Experiment gives unstrained AuGa2 (Fm-3m) a resistivity of 12.9 μΩ cm (293 K, quoted from Jan and Pearson). DFT (PBEsol) gives AuGa2 (space group Fm-3m) (ε_biax = +3% in the (001) plane) an electrical resistivity at 300 K of 9.9 μΩ-cm.
DFT (PBEsol) gives TiRu3Al2 (space group P-3m1) an electrical resistivity at 300 K of 15.1 μΩ-cm.
DFT (PBEsol) gives Zr2HfC3 (space group P-3m1) an electrical resistivity at 300 K of 15.8 μΩ-cm.
DFT (r2SCAN) gives ordered MoAs0.5P0.5 (space group P-6m2) an electrical resistivity at 300 K of 13.5 μΩ-cm.